DFT results

compound	space group	case	theory	remark	result	measured
Sc₄Sb₂Se₉	Cm	-	rev-vdW-DF2	-	direction-averaged hole mass m_h (harmonic mean) 0.916 m₀	-
NaMg₂AlSe₄	I-42m	-	vdW-DF	doubtful	direction-averaged hole mass m_h (harmonic mean) 1.944 m₀	-
Li₂SnF₆	P321	-	GGA-PBEsol	-	lowest zone-center optical phonon frequency (negative if imaginary) 56.96 cm^-1; average high-frequency dielectric constant 2.203; polarization-averaged long-wavelength refractive index 1.484; optical birefringence (extraordinary minus ordinary) -0.023	-
Mn2CoSn	F-43m	at 20 GPa	DFT-LDA	-	net magnetization 0.75 μB per atom	Mn2CoSn (F-43m) at ambient pressure: saturation moment per atom = 0.745 μB (polycrystal, 5 K, SQUID)
Nb₂PdTe₄	C2/m	-	HSE	-	DOS within ~0.2 eV of E_F 0.415 states/eV per atom	-
Al₅P₂AsSb₂	R3m	R3m ordering, 14% unlike pairs	PET-MAD-S 1.6 (machine-learned potential)	-	mean atomic volume 24.4 A^3/atom	-
InAl₅As₄P₂	P3m1	-	PET-OMAD-S (machine-learned potential)	-	c44 29.10 GPa; polycrystalline Poisson's ratio ν (Hill average) 0.287; H_V (empirical estimate) 5.273 GPa; longitudinal wave velocity of the polycrystalline aggregate 5.625 km/s; polycrystalline shear wave velocity 3.073 km/s; elastic Debye temperature θ_D 359.4 K	-
scheelite-type NaO₄I	-	-	HSE06@PBE	-	calculated energy band gap 3.93 eV	-
GdNbS4	C2/c	-	GGA-PBEsol	-	net magnetization 1.17 μB per atom	-
Ta4Pt5Pd	P4/mmm	-	HSE	-	ΔH_f -0.68 eV/atom	-
NaGaCr₂O₈	C2/m	(100) plane strained biaxially by +1.2%	r²SCAN0	-	calculated minimum vertical band gap 4.592 eV	-
MoIrCuAl₅	P3m1	-	PET-OMat-S (machine-learned potential)	-	bulk modulus B_0 133 GPa	-